Simulation summary

At the r2SCAN+U level, sodium lithium plutonium bromide (NaLiPu2Br8) (space group P2/m) shows an average Bader volume of Na of 10.0 Å3, an average Bader volume of Li of 4.3 Å3, an average Bader volume of Pu of 21.7 Å3 and an average Bader volume of Br of 41.8 Å3.

According to DFT-r2SCAN, La3Zn3In2 intermetallic (space group Cmcm) has an elastic constant C44 of 18.8 GPa, an elastic constant C55 of 45.7 GPa and an elastic constant C66 of 27.4 GPa.

At the DFT-r2SCAN level, zinc indium sulfide (Zn5In2S8) (space group I-4m2) shows a theoretical smallest valence-to-conduction band separation at the same k-point of 2.01 eV. Experiment gives Zn5In2S8 (P3m1) a band gap of 2.88 eV (powder, diffuse reflectance).

At the r2SCAN+rVV10 level, azoimide (space group Cc) shows an average QTAIM charge of N of -0.17 e and an average QTAIM charge of H of 0.51 e.